* SnGeSi₂O₈ (space group No. 44), +1% (010) biaxial strain: LDA electron effective mass m* 0.30 m_0
* eta-AuSn4 (space group Ccce), -2.4% biaxial strain in the (100) plane: PBE electronic density of states near the Fermi level (within about 0.2 eV) 0.430 states/eV per atom, strain-induced change in total energy 8.297 meV per atom, average in-plane normal stress (+ tensile, − compressive) -2.333 GPa
* Mn₃CoPdNi (space group No. 99): PET-OMat-S (machine-learned potential) lowest zone-center optical phonon frequency (negative if imaginary) 109.6 1/cm
* Cd4STe3 (space group Pm): PBE calculated bandgap energy 0.00 eV
* Sr₂CuTeO₆ (space group No. 139), keeping the Ba₂CuTeO₆ lattice: PBEsol (remark: doubtful: the run may have ended in a false, metastable or unconverged electronic or spin state) electronic density of states near the Fermi level (within about 0.2 eV) 0.358 states/eV per atom, maximum atom-resolved spin moment 0.000 μ_B [measured: unstrained Sr2CuTeO6 (I4/m): ordered moment = 0.69 μB (for Cu, at 1.5 K, by neutron diffraction)]
* La₂GeSiO₇ (space group No. 8): HSE06 calculated bandgap energy 5.97 eV
* Zr₃HfO₈ (space group No. 123): HSEsol calculated minimum direct band gap 4.944 eV
* GeSiO₄ (space group No. 65), keeping the TiSiO₄ lattice: GW (G₀W₀@PBE) calculated minimum direct band gap 4.348 eV